First-principles data

Sn3STe2 (space group Cm)
functional: DFT (r2SCAN)
volume per atom: 30 Å3/atom

Nb15Co (space group Cmmm), -1.6% uniaxial strain along [010]
functional: PET-MAD-S 1.6 (machine-learned potential)
volume per atom: 18 Å3/atom

LiSc₂BiO₆ (space group R3), R3 order with 25% unlike pairs
functional: hybrid DFT (HSE06)
volume per atom: 12 Å3/atom

CrAl (space group Pm3̄m)
functional: DFT-PBEsol
volume per atom: 14 Å3/atom

Sc₄In₂GaN₇ (space group I4mm), +2.4% uniaxial strain along [001]
functional: DFT (r2SCAN)
volume per atom: 12 Å3/atom

AuCu₃Sn₄ (space group C2/m), -2.4% biaxial strain in the (100) plane
functional: DFT (r2SCAN)
volume per atom: 19 Å3/atom

Sr₂W₃O₈ (space group C2/m)
functional: DFT-PBEsol
volume per atom: 13 Å3/atom

Sr₄Hf₃O₁₀ (space group I4/mmm), -0.5% biaxial strain in the (110) plane
functional: DFT (r2SCAN)
volume per atom: 14 Å3/atom

C₆H₁₁NO₂ (space group Pna2₁), at 2 GPa
functional: HSE06+D3
volume per atom: 7 Å3/atom

Ni₂CuIn₂ (space group P3m1)
functional: PET-OMat-S (machine-learned potential)
volume per atom: 16 Å3/atom

Li₂AuBi (space group Cmcm)
functional: WC
volume per atom: 21 Å3/atom
experiment: Li2AuBi (F-43m): volume 18.38 Å³/atom (diffraction)

TiTa₂NiSi₄ (space group Pmm2)
functional: DFT-PBEsol
volume per atom: 14 Å3/atom

Fe2Co4AlIn (space group P4/nmm)
functional: DFT (r2SCAN)
volume per atom: 12 Å3/atom

CaAu₄In₂ (space group I4/mmm), -1% biaxial strain in the (100) plane
functional: DFT (r2SCAN)
volume per atom: 21 Å3/atom

NpBr₄ (space group I4₁/amd)
functional: DFT-PBEsol
volume per atom: 30 Å3/atom

UIr₃B₂ (space group P6/mmm), +1.5% uniaxial strain along [0001]
functional: OFR2
volume per atom: 13 Å3/atom
experiment: unstrained UIr3B2 (P6/mmm): volume 13.24 Å³/atom (diffraction)

Pd₃Al (space group I4/mmm)
functional: DFT-PBEsol
volume per atom: 14 Å3/atom

InN (space group P42/mnm)
functional: PET-OMat-S (machine-learned potential)
volume per atom: 17 Å3/atom
experiment: InN (P63mc): volume 15.39 Å³/atom (diffraction)

Zr₂CoNi (space group Amm2)
functional: EAM (force field)
remark: doubtful: it relaxed to a cell whose proportions differ from the given one's by over 8%
volume per atom: 16 Å3/atom

NaIn₃P₂Te₂ (space group P4̄m2)
functional: DFT-PBEsol
volume per atom: 31 Å3/atom

Pd₅Ag₂Te (space group I4mm)
functional: optB86b-vdW
volume per atom: 16 Å3/atom

FeCo₂B (space group Pnma)
functional: DFT (r2SCAN)
volume per atom: 10 Å3/atom

As3NbO7 (space group C2221)
functional: MACE-MPA-0 (machine-learned potential)
remark: doubtful: it relaxed to a cell whose proportions differ from the given one's by over 8%
volume per atom: 15 Å3/atom

Hf₃TiPd₁₂ (space group P3̄m1)
functional: SevenNet-0 (machine-learned potential)
volume per atom: 16 Å3/atom